DFT (PBE) gives LiMn2Se4 [I41/amd] an a-axis length of 7.478 Å and a length of lattice vector c of 10.58 Å.

DFT (PBE) predicts that Nb2AlC MAX phase [P63/mmc] has an a-axis length of 3.116 Å and a length of lattice vector c of 13.93 Å. In experiments on it, a = 3.107, c = 13.888 Å (X-ray diffraction).

DFT (PBEsol) gives Cl_S (site 1 of 2) in Cu2In2S3Se [C2] (on 1 of 12 sublattice sites) an a-axis length of 12.58 Å, a b lattice parameter of 5.576 Å, a length of lattice vector c of 5.580 Å, an average distance from the dopant site to its 4 nearest neighbors of 2.688 Å and an atomic volume change ΔΩ/Ω_0 of 1.992 %.

DFT (PBE) gives LiRuGa2 [Fm-3m] an a-axis length of 6.070 Å. As measured, it has a = 6.077 Å (diffraction).

DFT (PBE) predicts that Zr2TiPtSi4 [Pm] has an a-axis length of 5.083 Å, a b lattice parameter of 3.733 Å and a length of lattice vector c of 7.068 Å.

DFT (PBE) gives Au_Ag in MgAg2Al [Fm-3m] (on 1 of 16 sublattice sites) an a-axis length of 6.519 Å, an average distance from the dopant site to its 8 nearest neighbors of 2.797 Å and an atomic volume change ΔΩ/Ω_0 of -0.038 %.

PBE+D3(BJ) gives BiSbTe3 [R3m] an a-axis length of 4.322 Å, a length of lattice vector c of 29.98 Å, a volumetric mass density of 7.331 g/cm3, an average distance from each atom to its closest neighbor of 3.058 Å and a mean layer spacing of 9.992 Å.

DFT (PBEsol) predicts that Fe_V (site 2 of 2) in TaVP2 [C2] (11.1% Fe doping) has an a-axis length of 4.575 Å, a b lattice parameter of 10.98 Å, a length of lattice vector c of 7.173 Å, an average distance from the dopant site to its 6 nearest neighbors of 2.409 Å and an atomic volume change ΔΩ/Ω_0 of -0.297 %.

DFT (PBEsol) predicts that Al_Si (site 2 of 2) in Si3As4 [P31c] (on 1 of 12 sublattice sites) has an a-axis length of 10.13 Å, a length of lattice vector c of 7.159 Å, an average distance from the dopant site to its 4 nearest neighbors of 2.470 Å and an atomic volume change ΔΩ/Ω_0 of 0.344 %.

DFT (r2SCAN) gives Al6PAs5 [Pm] an a-axis length of 6.907 Å, a b lattice parameter of 3.991 Å and a length of lattice vector c of 9.770 Å.

DFT (r2SCAN) gives N substituting for O in HfZrO4 [I41/a] (12.5% N) an a-axis length of 5.154 Å, a length of lattice vector c of 10.34 Å, an average distance from the dopant site to its 2 nearest neighbors of 2.146 Å and an atomic volume change ΔΩ/Ω_0 of 2.149 %.

DFT (PBE) predicts that CoAuGe2 [Pmn21] has an a-axis length of 3.641 Å, a b lattice parameter of 5.736 Å, a length of lattice vector c of 6.147 Å, a volumetric mass density of 10.38 g/cm3, an average distance from each atom to its closest neighbor of 2.448 Å and a shortest interatomic distance of 2.416 Å.

DFT (PBE) predicts that Hg_Cd in B19 Mg0.5Cd0.5 (on 1 of 16 sublattice sites) (remark: doubtful: the k-mesh, or the interpolation on it, may be too coarse) has an a-axis length of 5.021 Å, a b lattice parameter of 3.293 Å and a length of lattice vector c of 5.214 Å.

DFT (LDA) predicts that Hf3TiO8 [I-42m] has an a-axis length of 4.949 Å, a length of lattice vector c of 10.19 Å, a volumetric mass density of 9.470 g/cm3, an average distance from each atom to its closest neighbor of 1.961 Å and an average distance d_avg from Hf to the 4 nearest atoms of 2.067 Å.

DFT (PBE) gives orthorhombic Mo2C an a-axis length of 4.739 Å, a b lattice parameter of 6.062 Å, a length of lattice vector c of 5.218 Å, a volumetric mass density of 9.037 g/cm3, an average distance from each atom to its closest neighbor of 2.097 Å and a shortest interatomic distance of 2.097 Å. Experimentally, it has a = 4.733, b = 6.029, c = 5.205 Å (orthorhombic beta phase, 300 K, Pbcn setting, powder XRD, on the paper's own axes) and a density of 9.06 g/cm³ (orthorhombic, X-ray density).

DFT (r2SCAN) gives B substituting for C in Nb2CN [Imm2] (25% B) an a-axis length of 3.017 Å, a b lattice parameter of 5.739 Å, a length of lattice vector c of 5.237 Å, an average distance from the dopant site to its 6 nearest neighbors of 2.273 Å and an atomic volume change ΔΩ/Ω_0 of 1.401 %.

DFT (PBE) gives Nb_Ti in FeB-type TiSi (12.5% Nb doping) an a-axis length of 6.530 Å, a b lattice parameter of 3.658 Å, a length of lattice vector c of 5.020 Å, an average distance from the dopant site to its 7 nearest neighbors of 2.650 Å and an atomic volume change ΔΩ/Ω_0 of 0.452 %.

rVV10 predicts that SnGeBi4S8 [C2/m] has an a-axis length of 25.29 Å, a b lattice parameter of 4.071 Å, a length of lattice vector c of 7.070 Å, a volumetric mass density of 5.883 g/cm3, an average distance from each atom to its closest neighbor of 2.780 Å and a β angle of the conventional unit cell of 95.44 deg.

DFT (PBE) predicts that O_N in MoN [P63/mmc] (on 1 of 16 sublattice sites) has an a-axis length of 2.862 Å, a length of lattice vector c of 11.44 Å, an average distance from the dopant site to its 6 nearest neighbors of 2.241 Å and an atomic volume change ΔΩ/Ω_0 of 0.421 %.

DFT (PBE) predicts that As substituting for Sn in SnGe7 [I-42m] (1 in 4) has an a-axis length of 5.889 Å, a length of lattice vector c of 11.66 Å, an average distance from the dopant site to its 4 nearest neighbors of 2.580 Å and an atomic volume change ΔΩ/Ω_0 of -0.377 %.

DFT (PBEsol) predicts that Sb_Si (site 1 of 2) in NaSi [C2/c] (on 1 of 16 sublattice sites) has an a-axis length of 12.06 Å, a b lattice parameter of 6.368 Å, a length of lattice vector c of 11.03 Å, an average distance from the dopant site to its 3 nearest neighbors of 2.711 Å and an atomic volume change ΔΩ/Ω_0 of 2.299 %.

DFT (PBE) gives N_O (next to 4 Zn) in CdZn2O3 [P3m1] (8.33% N doping) an a-axis length of 3.356 Å, a length of lattice vector c of 8.441 Å, an average distance from the dopant site to its 4 nearest neighbors of 1.983 Å and an atomic volume change ΔΩ/Ω_0 of -0.213 %.

DFT (PBE) gives NiCu2Al3 [P2/m] an a-axis length of 5.113 Å, a b lattice parameter of 4.152 Å and a length of lattice vector c of 7.262 Å.

DFT (PBEsol) gives ThCr4Al8 [I4/mmm] an a-axis length of 8.940 Å and a length of lattice vector c of 4.971 Å.